DFT results

At the PBEsol level, the La-Ag-Zn-Al compound LaAgZnAl2 in Imm2 shows a density of electronic states g(E) within roughly 0.2 eV on either side of the Fermi level of 0.483 states/eV per atom, a G_VRH of 42.41 GPa, a Young's modulus E in the Hill approximation of 108.5 GPa, an unscreened plasma energy averaged over polarisation directions of 4.720 eV, a directionally averaged resistivity–mean free path product of 14.58 10⁻¹⁶ Ω m² and an isotropic Poisson ratio (VRH) of 0.279.

According to WC, the Y-Ga-Ag compound Y2GaAg in Fm-3m has a density of electronic states g(E) within roughly 0.2 eV on either side of the Fermi level of 0.826 states/eV per atom and an average vF of 2.458 10⁵ m/s.

At the HSE06 level, Sc2GaN3 (scandium gallium nitride) in I4/mmm shows a cell volume per atom of 10.8 A^3/atom.

At the HSE06 level, the Co-Pt-Al compound CoPt3Al4 in R3 shows a cell volume per atom of 13.9 A^3/atom.

According to PBEsol, NNiSiY in P4/nmm has a bulk resistivity at room temperature of 24.8 uOhm cm.

At the r2SCAN+SOC level, ZrTiCu in P4/nmm shows a cell volume per atom of 17.1 A^3/atom.

At the PBEsol level, SrAgGe3 in Fmm2 shows a density of electronic states g(E) within roughly 0.4 eV on either side of the Fermi level of 0.282 states/eV per atom.

According to r2SCAN+D3(BJ), STeTi in R-3m has a lowest optical-branch frequency at the BZ center (negative for an imaginary mode) of 24.46 cm^-1.

At the r2SCAN level, the Mg-Hf-Au compound MgHf2Au3 in P4/mmm shows a cell volume per atom of 18.7 A^3/atom.

At the r2SCAN level, CdHg4STe4 in Imm2 (on the lattice of MgHg4STe4) (remark: without LO-TO splitting) shows a highest Γ-point phonon frequency of 237 cm^-1.

According to r2SCAN+D3(BJ), LiNaMoSe4 (lithium sodium molybdenum selenide) in I-4 (remark: doubtful: it relaxed to a cell whose proportions differ from the given one's by over 8%) has a relative permittivity εr (electronic contribution, averaged over directions) of 4.698 and a long-wavelength refractive index n∞ averaged over polarisation directions of 2.168.

Experimentally, W (Im-3m) has a plasma energy of 6.2 eV (295 K, Drude fit). Experimentally, W (Im-3m) has a product of resistivity and mean free path of 10.1 10⁻¹⁶ Ω m² (film, by Fuchs' model, Fuchs-Sondheimer fit of resistivity against thickness). At the r2SCAN level, W in Im-3m shows a density of electronic states g(E) within roughly 0.4 eV on either side of the Fermi level of 0.431 states/eV per atom, an unscreened plasma energy averaged over polarisation directions of 7.499 eV and a directionally averaged resistivity–mean free path product of 8.900 10⁻¹⁶ Ω m².